Calculated properties

| Compound | Space group | Case | Theory | Remark | Result | lab value |
|---|---|---|---|---|---|---|
| Ti3IrCo2 | P4/mmm | - | BLYP | doubtful: it includes the strain energy of another functional's geometry | E_f -0.54 eV per atom | - |
| orthorhombic NbNi2Ga | Immm, No. 71 | - | HISS | - | density of states N(E) averaged over approximately EF ± 0.4 eV 0.358 states/eV per atom | - |
| monoclinic SrTiF5 | C2/c, No. 15 | at 1.5 gigapascals | r²SCANh | - | volume per atom 16.1 Å3/atom | - |
| orthorhombic YSI | Pmmn, No. 59 | - | optB88-vdW | - | volume per atom 34.0 Å3/atom | - |
| trigonal ordered Hg0.25Cd0.75S0.25Te0.75 | P3m1, No. 156 | - | MACE-MPA-0 (machine-learned potential) | - | arithmetic mean of the Voigt and Reuss shear moduli 12.33 GPa; isotropic Young's modulus in the Voigt–Reuss–Hill (VRH) scheme 33.15 GPa; C11 53.69 GPa; C12 29.79 GPa; C13 23.12 GPa; C33 60.19 GPa | - |
| hexagonal ZrWN2 | P-6, No. 174 | - | PET-MAD-S 1.6 (machine-learned potential) | - | C44 170.4 GPa; ν_VRH 0.273; longitudinal sound velocity vl (polycrystalline) 6.729 km/s; shear sound speed (polycrystalline) 3.760 km/s; Debye temperature derived from elastic moduli 547.8 K | - |
| trigonal In4Al2N5P | P3m1, No. 156 | - | PET-MAD-S 1.6 (machine-learned potential) | - | arithmetic mean of the Voigt and Reuss shear moduli 53.82 GPa; isotropic Young's modulus in the Voigt–Reuss–Hill (VRH) scheme 142.2 GPa; C11 205.3 GPa; C12 95.44 GPa; C13 87.42 GPa; C33 244.1 GPa | - |
| rhombohedral CaLuSeS | R3m, No. 160 | - | PET-MAD-S 1.6 (machine-learned potential) | - | arithmetic mean of the Voigt and Reuss shear moduli 43.29 GPa; isotropic Young's modulus in the Voigt–Reuss–Hill (VRH) scheme 108.8 GPa; C11 124.1 GPa; C12 38.20 GPa; C13 56.34 GPa; C33 122.9 GPa | - |
| monoclinic barium metaniobate (BaNb2O6) | C2/m, No. 12 | -2.4% [001] uniaxial strain | r²SCAN | - | volume per atom 15.4 Å3/atom | unstrained BaNb2O6 (P21/c): volume 13.86 Å³/atom (diffraction) |
| tetragonal Pb2ClF5 | I4mm, No. 107 | - | HSE | - | theoretical band gap 3.34 eV | - |
| cubic Mg3NSb | Pm-3m, No. 221 | at 4 gigapascals | PET-OMat-S (machine-learned potential) | - | mean phonon thermal conductivity κph at a temperature of 300 K 8.626 W/m-K; lattice thermal conductivity (κxx + κyy + κzz)/3 at 300 K with one isotope per element 8.880 W/m-K | - |
| trigonal LaAuZnAs2 | P3m1, No. 156 | - | DFT-LDA | - | density of states N(E) averaged over approximately EF ± 0.2 eV 0.064 states/eV per atom | - |
| cubic PtAg3 | Pm-3m, No. 221 | -1% (111) biaxial strain | GGA-PBEsol | - | density of states N(E) averaged over approximately EF ± 0.2 eV 0.325 states/eV per atom; Fermi velocity averaged over the Fermi surface 8.576 10⁵ m/s; strain-induced change in total energy 2.347 meV per atom; average of the two in-plane principal stresses (tension taken as positive) -2.551 GPa | - |
| WMoO6 | R3m | +2% uniaxial strain along [0001], other dimensions held | GGA-PBEsol | - | strain-induced change in total energy 3.533 meV per atom; σ (uniaxial, tension positive) 3.950 GPa | - |
| orthorhombic Nb2PtAl3 | Cmmm, No. 65 | - | r²SCAN+SOC | - | E_f -0.62 eV per atom | - |
| Ni3Pd3In2Sn4 | Imm2 | - | HISS | - | theoretical band gap 0.00 eV | - |